{"compound": "AlB2-type lutetium diboride", "method": "PBEsol", "remark": "doubtful", "resistivity from phonons at 300 K (in the basal plane) [μΩ cm]": 9.192, "resistivity from phonons at 300 K (along c) [μΩ cm]": 10.36, "electron-phonon coupling constant λ": 0.358}
{"compound": "indium monotelluride", "space_group": "No. 225", "system": "-3% equibiaxial strain in (111), other strain components zero", "experiment": "unstrained InTe (Fm-3m): electron–phonon coupling constant = 0.78 (polycrystal, by McMillan's formula, McMillan equation from Tc and calorimetric Debye temperature)", "method": "r2SCAN", "resistivity from phonons at 300 K (in the basal plane) [μΩ cm]": 17.06, "resistivity from phonons at 300 K (along c) [μΩ cm]": 16.13, "electron-phonon coupling constant λ": 0.615, "electrons' mean free path at 300 K [nm]": 7.393}
{"compound": "AgAu", "space_group": "No. 156", "method": "PBEsol", "resistivity from phonons at 300 K (in the basal plane) [μΩ cm]": 2.281, "resistivity from phonons at 300 K (along c) [μΩ cm]": 3.481, "electron-phonon coupling constant λ": 0.168, "electrons' mean free path at 300 K [nm]": 36.28}
{"compound": "D022 tantalum trialuminide", "system": "at p = 6 GPa", "experiment": "TaAl3 (I4/mmm) at ambient pressure: resistivity = 141.9 μΩ cm", "method": "r2SCAN", "remark": "doubtful", "resistivity from phonons at 300 K (in the basal plane) [μΩ cm]": 18.88, "resistivity from phonons at 300 K (along c) [μΩ cm]": 20.37, "electron-phonon coupling constant λ": 0.092, "electrons' mean free path at 300 K [nm]": 40.50}
{"compound": "δ-Al3Ni2", "space_group": "No. 164", "system": "at p = 6 GPa", "method": "PBEsol", "resistivity from phonons at 300 K (in the basal plane) [μΩ cm]": 4.225, "resistivity from phonons at 300 K (along c) [μΩ cm]": 5.904, "electron-phonon coupling constant λ": 0.129, "electrons' mean free path at 300 K [nm]": 30.91}
{"compound": "3R-calcium disilicide", "space_group": "No. 166", "experiment": "resistivity = 33.2 μΩ cm (3-layer polytype, polycrystal, 273 K)", "method": "PBEsol", "resistivity from phonons at 300 K (in the basal plane) [μΩ cm]": 40.09, "resistivity from phonons at 300 K (along c) [μΩ cm]": 27.68, "electron-phonon coupling constant λ": 0.166, "electrons' mean free path at 300 K [nm]": 13.28}
{"compound": "TaTiAl2", "space_group": "No. 123", "system": "(2,2) superlattice", "method": "PBEsol", "resistivity from phonons at 300 K (in the basal plane) [μΩ cm]": 26.51, "resistivity from phonons at 300 K (along c) [μΩ cm]": 22.99, "electron-phonon coupling constant λ": 0.396, "electrons' mean free path at 300 K [nm]": 5.847}
{"compound": "beta1-trinickel silicide", "system": "uniaxial strain ε = +1.6% along [111]", "experiment": "unstrained Ni3Si (Pm-3m): resistivity = 90 μΩ cm (295 K, upper end of the range 80–90 quoted in a review's table), resistivity = 93 μΩ cm (293 K)", "method": "PBEsol", "remark": "doubtful", "resistivity from phonons at 300 K (in the basal plane) [μΩ cm]": 37.71, "resistivity from phonons at 300 K (along c) [μΩ cm]": 39.35, "electron-phonon coupling constant λ": 0.112, "electrons' mean free path at 300 K [nm]": 10.54}
{"compound": "Hf2ZrC3", "space_group": "No. 164", "method": "PBEsol", "resistivity from phonons at 300 K (in the basal plane) [μΩ cm]": 14.96, "resistivity from phonons at 300 K (along c) [μΩ cm]": 14.71, "electron-phonon coupling constant λ": 0.184, "electrons' mean free path at 300 K [nm]": 22.77}
{"compound": "lutetium", "space_group": "No. 194", "experiment": "resistivity = 76.6 μΩ cm (in the basal plane, 295 K, handbook value), resistivity = 34.7 μΩ cm (single crystal, along c, 298 K), electron–phonon coupling constant = 0.31", "method": "PBEsol", "resistivity from phonons at 300 K (in the basal plane) [μΩ cm]": 53.07, "resistivity from phonons at 300 K (along c) [μΩ cm]": 24.56, "electron-phonon coupling constant λ": 0.572, "electrons' mean free path at 300 K [nm]": 2.703}
{"compound": "bcc tungsten", "system": "+2% (111) biaxial strain", "experiment": "unstrained W (Im-3m): resistivity = 5.49 μΩ cm (bulk), electron–phonon coupling constant = 0.26 (femtosecond pump-probe reflectivity); unstrained W (bcc, Im-3m): resistivity = 5.3 μΩ cm (296 K)", "method": "r2SCAN", "resistivity from phonons at 300 K (in the basal plane) [μΩ cm]": 5.773, "resistivity from phonons at 300 K (along c) [μΩ cm]": 5.392, "electron-phonon coupling constant λ": 0.266, "electrons' mean free path at 300 K [nm]": 18.23}
{"compound": "alpha-nickel(II) sulfide", "system": "at p = 5 GPa", "method": "PBEsol", "resistivity from phonons at 300 K (in the basal plane) [μΩ cm]": 47.81, "resistivity from phonons at 300 K (along c) [μΩ cm]": 25.68, "electron-phonon coupling constant λ": 0.724, "electrons' mean free path at 300 K [nm]": 3.333}
{"compound": "vanadium nitride", "space_group": "No. 189", "system": "with the lattice vectors of TaN", "experiment": "unstrained VN (Fm-3m): resistivity = 86.2 μΩ cm (298 K, conductivity), electron–phonon coupling constant = 0.54 (by McMillan's formula, Coulomb parameter 0.11); unstrained VN (cubic (A1), Fm-3m): resistivity = 86 μΩ cm", "method": "PBEsol", "resistivity from phonons at 300 K (in the basal plane) [μΩ cm]": 41.89, "resistivity from phonons at 300 K (along c) [μΩ cm]": 68.46, "electron-phonon coupling constant λ": 0.307, "electrons' mean free path at 300 K [nm]": 4.980}
{"compound": "B2 RhAl", "space_group": "Pm-3m", "system": "-1% uniaxial strain along [111]", "method": "PBEsol", "resistivity from phonons at 300 K (in the basal plane) [μΩ cm]": 4.311, "resistivity from phonons at 300 K (along c) [μΩ cm]": 4.244, "electron-phonon coupling constant λ": 0.116, "electrons' mean free path at 300 K [nm]": 56.68}
{"compound": "body-centered cubic molybdenum", "system": "-1.6% (001) biaxial strain", "experiment": "unstrained Mo (Im-3m): resistivity = 5.6 μΩ cm, resistivity = 5.17 μΩ cm (273 K); unstrained Mo (bcc, Im-3m): electron–phonon coupling constant = 0.41 (by McMillan's formula, from McMillan equation with mu* = 0.13)", "method": "PBEsol", "resistivity from phonons at 300 K (in the basal plane) [μΩ cm]": 5.027, "resistivity from phonons at 300 K (along c) [μΩ cm]": 5.087, "electron-phonon coupling constant λ": 0.429, "electrons' mean free path at 300 K [nm]": 12.86}
{"compound": "hexagonal magnesium diboride", "experiment": "resistivity = 14.4 μΩ cm (polycrystal, 300 K, fully dense, minor MgO, four-probe), resistivity = 10 μΩ cm (AlB2 type, 300 K, clean sample), electron–phonon coupling constant = 0.9 (by McMillan's formula, from measured Tc and average phonon energy, mu* = 0.1 assumed)", "method": "PBEsol", "remark": "doubtful", "resistivity from phonons at 300 K (in the basal plane) [μΩ cm]": 6.005, "resistivity from phonons at 300 K (along c) [μΩ cm]": 5.629, "electron-phonon coupling constant λ": 0.599}
{"compound": "LuAuGe", "space_group": "No. 186", "experiment": "resistivity = 90 μΩ cm (polycrystal, 300 K)", "method": "PBEsol", "remark": "doubtful", "resistivity from phonons at 300 K (in the basal plane) [μΩ cm]": 56.67, "resistivity from phonons at 300 K (along c) [μΩ cm]": 127.9, "electron-phonon coupling constant λ": 0.156, "electrons' mean free path at 300 K [nm]": 18.32}
{"compound": "TaRe2", "space_group": "P-3m1", "method": "r2SCAN", "resistivity from phonons at 300 K (in the basal plane) [μΩ cm]": 13.70, "resistivity from phonons at 300 K (along c) [μΩ cm]": 16.48, "electron-phonon coupling constant λ": 0.815, "electrons' mean free path at 300 K [nm]": 4.716}
{"compound": "TiVGe2", "space_group": "No. 123", "method": "r2SCAN", "resistivity from phonons at 300 K (in the basal plane) [μΩ cm]": 108.7, "resistivity from phonons at 300 K (along c) [μΩ cm]": 69.03, "electron-phonon coupling constant λ": 0.882, "electrons' mean free path at 300 K [nm]": 1.732}
{"compound": "PtCu", "space_group": "No. 187", "system": "with the lattice vectors of AlCu", "method": "r2SCAN", "resistivity from phonons at 300 K (in the basal plane) [μΩ cm]": 3.767, "resistivity from phonons at 300 K (along c) [μΩ cm]": 10.12, "electron-phonon coupling constant λ": 0.191, "electrons' mean free path at 300 K [nm]": 19.17}
{"compound": "Ti2Ag", "space_group": "No. 139", "method": "PBEsol", "resistivity from phonons at 300 K (in the basal plane) [μΩ cm]": 28.46, "resistivity from phonons at 300 K (along c) [μΩ cm]": 18.84, "electron-phonon coupling constant λ": 0.338, "electrons' mean free path at 300 K [nm]": 6.536}
{"compound": "Pt", "space_group": "Fm-3m", "system": "+2.4% biaxial strain in the (001) plane, other dimensions held", "experiment": "unstrained Pt (Fm-3m): resistivity = 10.7 μΩ cm (bulk value), electron–phonon coupling constant = 0.6 (empirical, from tunnelling, Tc and specific heat); unstrained Pt (face-centered cubic, Fm-3m): resistivity = 10.6 μΩ cm", "method": "PBEsol", "resistivity from phonons at 300 K (in the basal plane) [μΩ cm]": 11.01, "resistivity from phonons at 300 K (along c) [μΩ cm]": 11.24, "electron-phonon coupling constant λ": 0.674, "electrons' mean free path at 300 K [nm]": 4.565}
{"compound": "rutile rhodium dioxide", "system": "at p = 3 GPa", "experiment": "RhO2 (P42/mnm): resistivity = 80 μΩ cm (film, 295 K)", "method": "PBEsol", "resistivity from phonons at 300 K (in the basal plane) [μΩ cm]": 9.097, "resistivity from phonons at 300 K (along c) [μΩ cm]": 12.02, "electron-phonon coupling constant λ": 0.171, "electrons' mean free path at 300 K [nm]": 12.28}
{"compound": "Li3Ga2", "space_group": "No. 166", "method": "r2SCAN", "resistivity from phonons at 300 K (in the basal plane) [μΩ cm]": 11.34, "resistivity from phonons at 300 K (along c) [μΩ cm]": 15.37, "electron-phonon coupling constant λ": 0.368, "electrons' mean free path at 300 K [nm]": 12.82}